Simulation summary

scandium silver germanide ScAgGe (space group No. 189) by the RPA on the volume (on r2SCAN's orbitals) → RPA equilibrium volume 18.12 Å3/atom
Au-Cd-Al compound Au₇CdAl₂ (space group No. 139), (112) surface by DFT (r2SCAN) → work function φ 4.6 eV
zinc beryllium sulfide Zn₄BeS₅ (space group No. 119) by DFT (r2SCAN) → calculated energy gap 3.1 eV
La-Zn-Al compound LaZnAl (space group No. 12) by DFT (r2SCAN) → ρ_calc 5.55 g/cm³, formation energy ΔE_cp relative to the most competing phases 2 meV per atom, density of states at the Fermi energy 0.36 per eV per atom
copper gallium sulfide Cu₂GaS₃ (space group No. 9) by r2SCAN+rVV10 → ρ_calc 4.51 g/cm³, formation energy ΔE_cp relative to the most competing phases -4 meV per atom, cohesion energy 4.00 eV/atom, density of states at the Fermi energy 0.48 per eV per atom
potassium copper niobium sulfide KCu₂NbS₄ (space group No. 40), carriers: both by HSE06 with spin-orbit coupling where it matters, at 300 K → conduction-band DOS effective mass from HSE06 4.75 m_0, valence-band DOS effective mass m_d* from HSE06 1.71 m_0
scandium cobalt germanide Sc₃Co₂Ge₃ (space group No. 63), (010) surface by DFT (r2SCAN) → work function φ 3.4 eV
YMoC2 (space group Pnma) by DFT (r2SCAN) → elastic shear modulus 112 GPa, modulus of elasticity 284 GPa
lithium mercury tin selenide Li₂HgSnSe₄ (space group No. 121) by DFT (r2SCAN) → cell volume per atom 26 Å3/atom
GdAsO3 (space group P21/c) by DFT (r2SCAN) → cell volume per atom 13 Å3/atom
lithium scandium fluoride Li₄ScF₇ (space group No. 2), (010) surface by DFT (r2SCAN) → E_surf 0.1 J m⁻²
Y-Mg-Co compound Y₁₂MgCo₅ (space group No. 71) by DFT (r2SCAN) → cell volume per atom 25 Å3/atom
L12 FePd₃ by DFT (r2SCAN) → maximum local moment m_max 3.57 μ_B, J_s 0.902 T, magnitude of the spin polarisation of the Fermi-level density of states 48 %, E(lowest non-FM order) − E(FM) 87 meV per magnetic atom; vs experiment: ordered moment = 3 μB (Cu3Au (L1_2) type, ordered, for Fe, extrapolated to 0 K, neutron diffraction and magnetization), saturation moment per atom = 1.1 μB (Cu3Au type, atomically ordered, low temperature)
Mn-Fe compound Mn₅Fe (space group No. 65), (100) surface by DFT (r2SCAN) → E_surf 1.8 J m⁻²
hafnium vanadium oxide HfV₂O₆ (space group No. 136) by r2SCAN+U → cell volume per atom 11 Å3/atom
Y-Pt-Zn compound YPt₂Zn₄ (space group No. 136) by the RPA on formation and cohesion (on r2SCAN's orbitals) → RPA cohesive energy 3.52 eV/atom, energy of formation from the elements within the RPA -0.684 eV/atom
nickel hafnium silicide Ni₂HfSi (space group No. 62) by DFT (r2SCAN) → net spin moment 0.0 Bohr magnetons per atom
B20 RuGe (space group No. 198) by DFT (r2SCAN) → elastic shear modulus 89.7 GPa, modulus of elasticity 232 GPa
Ba₈Sb₄O₁₇(001) surface (space group No. 8) by DFT (r2SCAN) → E_surf 0.7 J m⁻²
iron oxide FeO (space group No. 139) by HSE06 fit to orders, Monte Carlo (remark: classical, and 330 K with the quantum factor) → Néel temperature T_N from a fit to HSE06 energies of magnetic orderings 220 K; vs experiment: FeO (wüstite, Fm-3m): Néel temperature = 198 K (iron-deficient Fe1-xO)
CuPt-ordered Ga2AsP (space group R3m) by hybrid DFT (HSE06) → calculated direct band gap 1.86 eV, calculated E_g^SOC 1.76 eV; vs experiment: Ga2AsP (alloy, F-43m): band gap = 2.0 eV (300 K); GaP0.5As0.5 (alloy, F-43m): smallest direct gap = 2.04 eV (polycrystal, 1e+17 carriers per cm³, 300 K, electroreflectance)
strontium hydride Sr₄H₇ (space group No. 6) by DFT (r2SCAN) → B_0 35 GPa
Fe-Co-Ga compound Fe₃CoGa (space group No. 166), (112̄6) surface by DFT (r2SCAN) → E_surf 2.3 J m⁻²
LiMgPO₄ (space group No. 62) by derived from diffusion Monte Carlo on cohesion (with LDA's fixed nodes) and from the RPA on formation and cohesion (on r2SCAN's orbitals) → RPA underestimation of the cohesive energy 0.20 eV/atom